Calculated properties

1. Ba3SrLa8F32 in Cm, no spin: PBE0 E_f -4.3 eV per atom
2. D022 NbGa3(110) surface: DFT (r2SCAN) E_vac − EF 4.0 eV
3. Sr2GaSbO6 in I4/m, (110) surface: DFT (r2SCAN) E_surf 1.4 J/m2
4. Th5Pb4(11-22) surface in P6_3/mcm: DFT (r2SCAN) E_vac − EF 3.6 eV
5. BaGa2As2 in P21/c, (121) surface: the study of adsorption in HSE06+D4 (starting from r2SCAN's structures) adsorption energy of oxygen from HSE06 with the D4 dispersion correction -0.43 eV, adsorption energy of sulfur from HSE06 with the D4 dispersion correction -1.15 eV, oxygen adsorption energy minus sulfur adsorption energy using HSE06 with the D4 dispersion correction 0.722 eV
6. ordered Sc1.5Ga0.5N(10-10) surface in P6_3/mmc: RPBE (remark: on (10−10), next to Sc) DFT-RPBE H2 dissociation barrier starting from the gas-phase molecule 0.34 eV, transition-state energy ETS for dissociative adsorption of H2 with the RPBE functional 0.34 eV
7. CsCeCdTe3 in Cmcm: r2SCAN+rVV10 largest local moment 1.05 μB, μ0M 0.00 T, ferromagnetic stabilization energy relative to the lowest competing magnetic order -1 meV per magnetic atom
8. Gd4As3(332) surface in I-43d: r2SCAN+rVV10 E_surf 1.3 J/m2
9. Gd2ZrO5 in Pnma: hybrid DFT (HSE06) theoretical band gap 4.6 eV
10. CsYSe2(10-11) surface in R-3m: r2SCAN+rVV10 E_surf 0.6 J/m2
11. Ba3Bi2Te2S4 in R-3m: r2SCAN+rVV10 shear modulus G 21 GPa, E 52 GPa
12. Na2Ba2Mg15 in R-3m, (10-11) surface: r2SCAN+rVV10 E_surf 0.7 J/m2
13. K2ZnSnSe4 in I-42m: QSGW with the vertex Eg (QSGW with vertex corrections) 3.46 eV, smallest direct gap in vertex-corrected quasiparticle self-consistent GW 3.51 eV
14. Sc2Pd5Ge3(021) surface in Cmc2_1: DFT (r2SCAN) E_surf 1.4 J/m2
15. Na2CuP in Cmcm: DFT (r2SCAN) optical dielectric constant calculated with r2SCAN 8.89
16. BeGa2S4(100) surface in I-4: DFT (PBEsol) E_surf 0.6 J/m2
17. MgCd2S3 in Cmc2_1: hybrid DFT (HSE06) net spin moment 0.0 μ_B/atom
18. cubic BAs in F-43m: an optimally tuned hybrid with spin-orbit coupling theoretical band gap 1.9 eV [measured: band gap = 1.82 eV (cubic (zinc blende), single crystal, 300 K, UV-visible absorption)]
19. PrPt2Si(101) surface in Pnma: DFT (r2SCAN) E_surf 1.2 J/m2
20. Bi5Se8 in F-43m: r2SCAN+rVV10 shear modulus G 4 GPa, E 13 GPa
21. Y2Ru5Ga9 in I4/mmm: DFT (r2SCAN) average volume per atom 16 A^3/atom
22. Ba3ScBi3 in Cmce, lead substitutional on bismuth (Pb(Bi)): r2SCAN+rVV10, against HSE06's band edges EA − EV 0.39 eV, depth ΔE of the deepest defect level from the closer of Ec and Ev 0.39 eV
23. Cd3BeSe4 in I-42m: hybrid DFT (HSE06) Nv*K* for holes (HSE06) 0.8, HSE06 hole effective mass along the lightest direction 0.70 m_e, mh* in the heaviest direction (HSE06) 0.81 m_e, smallest HSE06 direct gap between the top two valence bands near the band edge 0.06 eV, assured p-type complexity factor at the HSE06 level 0.8, assured HSE06 hole DOS effective mass 0.64 m_e
24. 27R-SiC: DFT (r2SCAN) theoretical minimum direct band gap 3.61 eV [measured: SiC (3C, F-43m): smallest direct gap = 5.8 eV (X5v-X1c critical point transition, assigned with band calculation, reflectivity)]